Calculated properties

We ran PET-OMat-S (machine-learned potential) on RbKMg2Sb2 in P4mm (remark: without LO-TO splitting) and found that its highest phonon wavenumber at q = 0 (without LO–TO splitting) is 254 cm⁻¹.
When KSc2NbO6 in C2/m is calculated with DFT-r2SCAN (remark: without LO-TO splitting), the highest phonon wavenumber at q = 0 (without LO–TO splitting) is 803 cm⁻¹.
We ran PET-MAD-S 1.6 (machine-learned potential) on Ti5Mo3 in P4/mmm (remark: without LO-TO splitting) and found that its highest phonon wavenumber at q = 0 (without LO–TO splitting) is 285 cm⁻¹.
We ran PET-OMAD-S (machine-learned potential) on BaMg4Ga2Sn in P4/mmm (remark: without LO-TO splitting) and found that its highest phonon wavenumber at q = 0 (without LO–TO splitting) is 228 cm⁻¹.
We ran PET-OMat-S (machine-learned potential) on Ti3Co2Cu in P4/mmm (-1.5% biaxial strain parallel to (001)) (remark: without LO-TO splitting) and found that its highest phonon wavenumber at q = 0 (without LO–TO splitting) is 287 cm⁻¹.
We ran PET-OMAD-S (machine-learned potential) on In2B4As3Sb3 in P3m1 (remark: without LO-TO splitting) and found that its highest phonon wavenumber at q = 0 (without LO–TO splitting) is 628 cm⁻¹.
We ran DFT-PBEsol on Pd4AgGaP in P4/mmm (remark: without LO-TO splitting) and found that its highest phonon wavenumber at q = 0 (without LO–TO splitting) is 330 cm⁻¹.
When ordered Sn0.1Si0.9 in I-4 is calculated with DFT-PBEsol (remark: without LO-TO splitting), the highest phonon wavenumber at q = 0 (without LO–TO splitting) is 497 cm⁻¹.
When ZrMo2SiC4 in P3m1 (+1% biaxial strain in the (10-10) plane, other dimensions held) is calculated with DFT-r2SCAN (remark: without LO-TO splitting), the highest phonon wavenumber at q = 0 (without LO–TO splitting) is 744 cm⁻¹.
When Ca2SbN3 in C2/c is calculated with DFT-PBEsol (remark: without LO-TO splitting), the highest phonon wavenumber at q = 0 (without LO–TO splitting) is 644 cm⁻¹.
We ran DFT-PBEsol on Ni9CdIn2 in P-3m1 (remark: without LO-TO splitting) and found that its highest phonon wavenumber at q = 0 (without LO–TO splitting) is 265 cm⁻¹.
When CuMg2As2O8 in P-1 is calculated with DFT-PBEsol (remark: without LO-TO splitting), the highest phonon wavenumber at q = 0 (without LO–TO splitting) is 866 cm⁻¹.
We ran rVV10 on GeBi2Te4 in R-3m (uniaxial strain ∥ [0001]: -1.5%, transverse dimensions constant) (remark: without LO-TO splitting) and found that its highest phonon wavenumber at q = 0 (without LO–TO splitting) is 141 cm⁻¹. Experimentally, unstrained GeBi2Te4 (R-3m) has a highest zone-centre phonon of 152 cm⁻¹ (single crystal, 300 K, Raman scattering).
We ran DFT-HSE06 on Ni2PdGe in P4/mmm (remark: without LO-TO splitting) and found that its highest phonon wavenumber at q = 0 (without LO–TO splitting) is 273 cm⁻¹.
When ordered Ga0.4Al0.6As in C2 is calculated with DFT-PBEsol (remark: without LO-TO splitting), the highest phonon wavenumber at q = 0 (without LO–TO splitting) is 353 cm⁻¹.
When Ca2RhNiZn in Imm2 (at p = 6 GPa) is calculated with DFT-PBEsol (remark: without LO-TO splitting), the highest phonon wavenumber at q = 0 (without LO–TO splitting) is 251 cm⁻¹.
When SnPbMg2SeTe3 in Pm is calculated with DFT-PBEsol (remark: without LO-TO splitting), the highest phonon wavenumber at q = 0 (without LO–TO splitting) is 260 cm⁻¹.
When CaMgScIn in F-43m is calculated with DFT-PBEsol (remark: without LO-TO splitting), the highest phonon wavenumber at q = 0 (without LO–TO splitting) is 230 cm⁻¹.
We ran DFT-HSE06 on Cu3PS4 in P-43m (using the Cu3PSe4 cell parameters) (remark: without LO-TO splitting) and found that its highest phonon wavenumber at q = 0 (without LO–TO splitting) is 436 cm⁻¹. Measurements on unstrained Cu3PS4 (Pmn21) find a highest zone-centre phonon of 539 cm⁻¹ (298 K, A' mode, IR and Raman).
We ran rev-vdW-DF2 on Ba2Sb in Fm-3m (remark: without LO-TO splitting) and found that its highest phonon wavenumber at q = 0 (without LO–TO splitting) is 107 cm⁻¹.
We ran DFT-r2SCAN on Au2Cu in I4/mmm (remark: without LO-TO splitting) and found that its highest phonon wavenumber at q = 0 (without LO–TO splitting) is 192 cm⁻¹.
When Ga2Al3P3As2 in Imm2 (at 1 GPa) is calculated with DFT-r2SCAN (remark: without LO-TO splitting), the highest phonon wavenumber at q = 0 (without LO–TO splitting) is 439 cm⁻¹.
When InAl5PAs5 in Pmm2 (at p = 8 GPa) is calculated with DFT-r2SCAN (remark: without LO-TO splitting), the highest phonon wavenumber at q = 0 (without LO–TO splitting) is 468 cm⁻¹.
When ScInAl2N4 in P-4m2 (+1.2% biaxial strain in the (100) plane) is calculated with DFT-r2SCAN (remark: without LO-TO splitting), the highest phonon wavenumber at q = 0 (without LO–TO splitting) is 747 cm⁻¹.